At the DFT (LDA) level, LaYGaSi (Amm2) shows a V/N of 23 Å³/atom. According to DFT (r2SCAN), Ti2Pt2GeSi (R3m) (-2.25% uniaxial strain along [0001]) has a V/N of 17 Å³/atom. According to PET-OMAD-S (machine-learned potential), MgAg3 (P63/mmc) has a V/N of 17 Å³/atom. In experiments on MgAg3 (Pm-3m), the volume is 17.34 Å³/atom (diffraction). According to DFT (r2SCAN), Zn3InAlSe6 (R3) has a V/N of 25 Å³/atom. At the PET-OMat-S (machine-learned potential) level, FePdPt2 (P4/mmm) shows a V/N of 15 Å³/atom. According to DFT (r2SCAN), ScZr3N (Pm-3m) has a V/N of 19 Å³/atom. According to DFT (PBEsol), TaNbWMn (Imm2) has a V/N of 15 Å³/atom. At the rVV10 level, ZrWS4 (P-6m2) shows a V/N of 20 Å³/atom. According to r2SCAN+D3(BJ)-ATM, Sr4AsBiO (I4mm) has a V/N of 29 Å³/atom. At the r2SCAN+rVV10+SOC level, MgSbO2F (P21/m) (uniaxial strain ∥ [001]: -2%) shows a V/N of 13 Å³/atom. According to MACE-MPA-0 (machine-learned potential), Co6ZnGaSn4 (P6/mmm) has a V/N of 16 Å³/atom. According to hybrid DFT (HSE06), SrSn2Ge2 (P-3m1) has a V/N of 28 Å³/atom. According to DFT (PBEsol), Sr2ZnCd3Ge2Si2 (C2) has a V/N of 22 Å³/atom. According to DFT (r2SCAN), NaCaLaF6 (P3) ((0001) biaxial strain, ε = -3%) has a V/N of 13 Å³/atom. At the DFT (r2SCAN) level, In2AlP2As (P3m1) (-0.5% biaxial strain in the (0001) plane) shows a V/N of 25 Å³/atom. At the MACE-MPA-0 (machine-learned potential) level, CsCuClBr (Cmcm) shows a V/N of 32 Å³/atom.